Computed values

| formula | symmetry | case | lab value | method | remark | result |
|---|---|---|---|---|---|---|
| MnFeNi6 | P4/mmm, no. 123 | - | - | RPBE | - | net moment 1.26 μB/atom |
| Hf5NbCN5 | P3m1, no. 156 | at 8 GPa | - | PBE | - | density of states within about 0.4 eV of the Fermi level 0.293 states/eV per atom |
| ordered Mo0.5W0.5S0.5Se1.5 | P3m1, no. 156 | -3% uniaxial strain along [0001] | - | GFN1-xTB (tight binding) | doubtful: it relaxed to a cell whose proportions differ from the given one's by over 8% | volume 18.3 Å³/atom |
| Na3PO4 | I-42m, no. 121 | on the lattice of Na3VO4 | - | PET-OMat-S (machine-learned potential) | - | lowest optical phonon at the zone centre (negative if imaginary) 142.8 cm⁻¹ |
| 3C-SiC | - | +2% biaxial strain in the (001) plane | unstrained SiC (F-43m): volume = 10.35 Å³/atom (diffraction) | PET-OMat-S (machine-learned potential) | - | volume 10.8 Å³/atom |
| Zr2TiSiO8 | Cmmm, no. 65 | - | - | PBE | without LO-TO splitting | top optical phonon 787 cm-1 |
| TiCoCuAl | P4mm, no. 99 | +1.6% biaxial strain in the (001) plane, other dimensions held | - | PBEsol | - | density of states within about 0.2 eV of the Fermi level 0.744 states/eV per atom; mean Fermi velocity 2.900 10⁵ m/s; energy relative to the unstrained cell 5.609 meV/atom; mean in-plane stress, positive in tension 5.172 GPa |
| Bi2Sb4Te9 | P-3m1, no. 164 | -3% biaxial strain in the (0001) plane | - | TPSS | - | calculated smallest direct gap 0.454 eV |
| GaAl2As2Sb | P3m1, no. 156 | on the lattice of GaAl2P2Sb | - | LDA | - | Poisson's ratio (Hill average) 0.322; longitudinal speed of sound in a polycrystal 5.360 km/s; transverse speed of sound in a polycrystal 2.744 km/s; elastic Debye temperature 323.4 K |
| ordered InTe0.5Se0.5 | P4/mmm, no. 123 | at 1.5 GPa | - | PBEsol | - | calculated band gap 0.00 eV |
| SnTiS2Se2 | P3m1, no. 156 | +1% biaxial strain in the (0001) plane | - | r2SCAN+rVV10 | - | lowest optical phonon at the zone centre (negative if imaginary) 25.67 cm⁻¹ |
| MoNi4 | I4/m | - | - | PBEsol | - | energy of formation -0.11 eV/atom |
| Sc3NiO6 | Cmc21 | - | - | PBE+U | - | largest spin moment on one atom 2.030 μB |
| Cu2CrSnS4 | I-42m, no. 121 | - | - | MACE-MPA-0 (machine-learned potential) | doubtful: it relaxed to a cell whose proportions differ from the given one's by over 8% | elastic constant C44 12.46 GPa; Poisson's ratio (Hill average) 0.412; longitudinal speed of sound in a polycrystal 4.203 km/s; transverse speed of sound in a polycrystal 1.628 km/s; elastic Debye temperature 200.7 K |
| Mo3TiSe8 | Pmm2, no. 25 | - | - | PBE+D3(BJ) | - | volume 19.9 Å³/atom |
| AlB3N4 | Pm, no. 6 | -2% uniaxial strain along [100] | - | GLLB-SC | doubtful | hole mass (harmonic mean over directions) 1.140 m_e |